Computed values

## tetragonal Ra₂CuScO₄ (radium copper scandium oxide) (P4/mmm), (210) slab
DFT (r2SCAN) results
γ_surf: 0.95 J m-2

## InSb2Se (P4/mmm)
r²SCAN+rVV10 results
calculated density: 6.74 g/cm3
E_hull (compound itself excluded from the hull): 118 meV/atom
cohesive energy: 2.94 eV per atom
density of states at the Fermi level: 0.47 per eV per atom

## alpha-P₄S₅
DFT (r2SCAN) results
mean atomic volume: 26.1 Å³/atom
observed: P4S5 (P21/m): volume 23.20 Å³/atom (diffraction)

## Tc3Sb4 (C2/m)
DFT (r2SCAN) results
calculated density: 8.76 g/cm3
E_hull (compound itself excluded from the hull): 44 meV/atom
cohesive energy: 4.17 eV per atom
density of states at the Fermi level: 0.30 per eV per atom